Computed values

Q: What does PBE give for PbLi (#59)?
A: The electronic density of states near the Fermi level (within about 0.4 eV) is 0.371 states/eV per atom.

Task: estimate the SevenNet-l3i5 (machine-learned potential) result for Mg3CdZn2O6 (P3m1) (+2% biaxial strain in the (0001) plane).
Answer: atomic volume 13.3 Å3/atom

Task: estimate the PW91 result for rock-salt CdS (Fm-3m) (at 3 GPa).
Answer: calculated band gap 0.25 eV
As measured, CdS (wurtzite, zincblende) at ambient pressure has a band gap of 2.42 eV (300 K, direct).

Q: What does PBE give for ScBiAl2O6 (R3) (+3% biaxial strain in the (0001) plane, other dimensions held)?
A: The directionally averaged hole effective mass (harmonic mean) is 2.046 m_e, the ΔE vs. the undeformed cell is 24.76 meV/atom and the average in-plane stress (σ_xx + σ_yy)/2 (tensile > 0) is 11.93 GPa.

Q: What does PBE give for PdPt4 (#166)?
A: The elastic stiffness c33 is 320.2 GPa and the elastic stiffness c44 is 42.49 GPa.

Q: What does PBE give for TaGeSi (I4mm) (-1% uniaxial strain along [110])?
A: The mean lateral strain ε_lat is 0.119 %.

Task: estimate the PBE result for Al2S3 (#167) (ε_biax = +3% in the (0001) plane).
Answer: frequency of the lowest Γ-point optical mode (negative values denote imaginary frequencies) 160.8 cm⁻¹

Q: What does PBEsol give for α-Pt2Si (ε_biax = +1.2% in the (110) plane)?
A: The strain perpendicular to the (110) plane is -0.688 %.

Task: estimate the PET-MAD-S 1.6 (machine-learned potential) result for rutile (TiO2) (ε_biax = +1.5% in the (100) plane).
Answer: atomic volume 10.5 Å3/atom
As measured, unstrained TiO2 (P42/mnm) has a volume of 10.41 Å³/atom (diffraction).

Task: estimate the r2SCAN result for TiWCN (R3m) (at 12 GPa).
Answer: ΔV/V_0 -3.465 %

Q: What does MACE-MPA-0 (machine-learned potential) give for Mg3Cd2Se3Te2 (#160)?
A: The atomic volume is 31.1 Å3/atom.

Q: What does PBE give for GeSi5N8 (#166) (ε_biax = +0.8% in the (0001) plane)?
A: The unit-cell edge length a is 5.606 angstrom, the lattice parameter c is 13.66 angstrom, the volumetric mass density is 4.356 g/cm3, the avg. NN distance r_NN is 1.837 angstrom, the minimum first-shell coordination distance d_min of Ge is 1.973 angstrom and the longest Ge–neighbour distance in the first coordination sphere is 1.973 angstrom.

Task: estimate the r2SCAN+rVV10 result for SiC (#187).
Answer: CBM effective mass 0.42 m_e
When SiC (phase not stated) is measured, the electron mass is 0.6 m_e (mean value).

Task: estimate the r2SCAN result for SnIn2Pd9 (#164).
Answer: atomic volume 16.1 Å3/atom

Q: What does SCAN give for tetragonal BaTiO3 (P4mm)?
A: The atomic volume is 13.0 Å3/atom.
Experimentally, it has a volume of 12.81 Å³/atom (298 K, diffraction).

Q: What does LAK give for Ti3HfSi2Ge2 (#6) (at p = 3 GPa)?
A: The electronic density of states near the Fermi level (within about 0.2 eV) is 0.236 states/eV per atom.

Q: What does r2SCAN give for LiCo2Sn (Fm-3m)?
A: The K_0 is 141 GPa.

Q: What does PBEsol give for Sr2HfTiO6 (Pmm2) (-3% biaxial strain in the (100) plane)?
A: The ΔE vs. the undeformed cell is 28.74 meV/atom and the average in-plane stress (σ_xx + σ_yy)/2 (tensile > 0) is -12.69 GPa.

Task: estimate the PBEsol0 result for Pb3S2Se (#164) (+1.5% uniaxial deformation along [0001]).
Answer: calculated smallest valence-to-conduction band gap at the same k-point 1.288 eV

Task: estimate the PBEsol result for ZnCd5S6 (#156) (ε_biax = +1% in the (0001) plane).
Answer: unit-cell edge length a 4.099 angstrom, lattice parameter c 19.82 angstrom, volumetric mass density 4.720 g/cm3, avg. NN distance r_NN 2.478 angstrom, minimum first-shell coordination distance d_min of S 2.325 angstrom and longest S–neighbour distance in the first coordination sphere 2.531 angstrom

Q: What does PBE give for PbTlI3 (#221)?
A: The directionally averaged hole effective mass (harmonic mean) is 0.135 m_e, the Voigt–Reuss–Hill shear modulus is 5.36 GPa, the E_Hill is 14.41 GPa, the elastic stiffness c11 is 37.56 GPa and the elastic stiffness c12 is 4.36 GPa.

Q: What does PBE give for monoclinic WO3 (#14) (+1% uniaxial deformation along [100])?
A: The CBM effective mass is 0.36 m_e.
As measured, unstrained WO3 (P21/c) has an electron mass of 0.9 m_e (298 K, approximate value).

Task: estimate the PBE result for CaK2NI (#123).
Answer: volumetric mass density 2.734 g/cm3, avg. NN distance r_NN 2.836 angstrom, unit-cell edge length a 5.835 angstrom, lattice parameter c 4.623 angstrom and average of the 2 shortest interatomic distances from the K site 2.918 angstrom

Task: estimate the PBE result for W2CdMgO8 (#3).
Answer: volumetric mass density 7.161 g/cm3, avg. NN distance r_NN 1.911 angstrom, unit-cell edge length a 4.906 angstrom, lattice parameter b 5.892 angstrom, lattice parameter c 5.073 angstrom and ∠(a, c) of the conventional cell 91.15 deg